First-principles data

Q: What does r²SCAN-L give for Li3LaAs2 [P-3m1, No. 164]?
A: The V/N is 19.1 Å³/atom.

Q: What does r²SCAN give for Ta6V2Pd [Immm] (+0.5% uniaxial strain along [010])?
A: The V/N is 16.7 Å³/atom.

Task: estimate the GGA-PBEsol result for ScPtNiCu [Pmmm].
Answer: V/N 13.7 Å³/atom

Task: estimate the r²SCAN result for Pb2ZnSSe2 [I4mm, No. 107].
Answer: V/N 25.7 Å³/atom

Q: What does r²SCAN give for Hf2TiVO8 [Pmm2, No. 25] (+0.8% [010] uniaxial strain)?
A: The V/N is 12.5 Å³/atom.

Task: estimate the GGA-PBEsol result for monoclinic perovskite BiMnO3 [C2/c, No. 15] (FM state).
Answer: V/N 11.9 Å³/atom

Q: What does GGA-PBEsol give for Ti4CoCu3 [I4mm, No. 107] (biaxially strained by +1.6% in the (001) plane)?
A: The V/N is 13.7 Å³/atom.

Task: estimate the WC result for T′-La2CuO4 [I4/mmm].
Answer: V/N 14.1 Å³/atom
In experiments on La2CuO4 (Cmce), the volume is 13.63 Å³/atom (diffraction).

Q: What does vdW-DF give for ZrSn2S6 [P-31m, No. 162]?
A: The V/N is 25.6 Å³/atom.

Q: What does GGA-PBEsol give for Pt6GeSi2 [Fmmm, No. 69] (biaxially strained by +0.8% in the (001) plane)?
A: The V/N is 15.9 Å³/atom.

Task: estimate the GGA-PBEsol result for Mn4NbGa3 [I4/mmm].
Answer: V/N 12.7 Å³/atom

Task: estimate the vdW-DF result for CAsF5N2OSe2 [P21/c, No. 14].
Answer: V/N 16.8 Å³/atom

Task: estimate the GGA-PBEsol result for SmHO2 [P21/m].
Answer: V/N 11.6 Å³/atom

Task: estimate the r²SCAN result for Ba6Cr3O14 [P3, No. 143].
Answer: V/N 17.1 Å³/atom

Task: estimate the rev-vdW-DF2 result for NbPt2SSe5 [Cm].
Answer: V/N 21.4 Å³/atom

Task: estimate the r²SCAN result for Hf5Fe4Au [P4/mmm].
Answer: V/N 16.0 Å³/atom